Within BEEF-vdW, EuGe3Ir (I4mm, No. 107) is found to have an isotropic shear modulus of 39.7 GPa, an isotropic Young's modulus of 103 GPa, an isotropic Poisson's ratio of 0.296, an elastic constant C11 of 146 GPa, an elastic constant C12 of 41.2 GPa and an elastic constant C13 of 60.2 GPa.

Cu2O2Pb (C2/c, No. 15) (based on the r2SCAN crystal structure) was studied in PBE0, where its theoretical band gap equals 2.27 eV. Measurements on it find a band gap of 1.7 eV (powder, optical measurement).